DFT results

When Fe (space group Fm-3m) is calculated with LDA (remark: doubtful), the density of states N(E) averaged over approximately EF ± 0.2 eV is 1.605 states/eV per atom and the average electron speed at the Fermi level is 3.795 10⁵ m/s.
When Al2 Ba1 O6 Zr1 (space group P4/mmm) is calculated with SevenNet-l3i5 (machine-learned potential), the cell volume per atom is 10.8 Å³ per atom.
When Hf1 Pt1 Si1 (space group F-43m) is calculated with PBEsol, the bulk modulus B0 is 177 GPa.
When Al1 B1 N2 (space group R3m) (at 2.5 gigapascals) is calculated with PBEsol, the static dielectric constant κ is 9.9.
When As1 Ga1 In1 P1 (space group Pmm2) (+1% isotropic strain within the (100) plane) is calculated with PW91, the strain energy is 1.658 meV per atom and the average in-plane normal stress (+ tensile, − compressive) is 1.177 GPa.
We ran PBE on antiperovskite La3AlC (+3% isotropic strain within the (001) plane) and found that its density of states N(E) averaged over approximately EF ± 0.2 eV is 0.763 states/eV per atom, its strain energy is 17.46 meV per atom and its average in-plane normal stress (+ tensile, − compressive) is 3.224 GPa.
When Cs1 Si1 (space group I41/acd) (+1.5% isotropic strain within the (100) plane) is calculated with MACE-MPA-0 (machine-learned potential), the cell volume per atom is 40.0 Å³ per atom. In the lab, unstrained Cs1 Si1 (P-43n) shows a volume of 38.53 Å³/atom (293 K, diffraction).
When B2 V1 (space group P63/mmc) is calculated with SevenNet-0 (machine-learned potential), the cell volume per atom is 8.5 Å³ per atom. When B2 V1 (P6/mmm) is measured, the volume is 7.93 Å³/atom (295 K, diffraction).
When Co1 Pd3 (space group C2/c) is calculated with r2SCAN, the cell volume per atom is 14.3 Å³ per atom.
We ran EDIP (force field) on diamond cubic Si and found that its HV (empirical estimate) is 9.719 GPa, its speed of sound (longitudinal, polycrystalline) is 8.943 km/s, its transverse wave speed cT in a polycrystalline solid is 5.256 km/s and its Debye temperature ΘD from the average sound velocity is 638.8 K. As measured, Si (Fd-3m) has a Knoop hardness of 1150 kgf/mm² (cubic, 298 K), a longitudinal speed of sound of 8.4 km/s (298 K), a transverse speed of sound of 5.5 km/s and a Debye temperature of 630 K (approximate, rounded value).
We ran PET-OMat-S (machine-learned potential) on Bi1 F6 K1 (space group P42/mcm) (at 2 gigapascals) and found that its cell volume per atom is 17.4 Å³ per atom. As measured, Bi1 F6 K1 (P-4c2) at ambient pressure has a volume of 17.33 Å³/atom (diffraction).
When rutile VO2 (space group P42/mnm) is calculated with PET-OMAD-S (machine-learned potential), the lowest optical-branch frequency at the BZ center (negative for an imaginary mode) is -117.2 cm-1.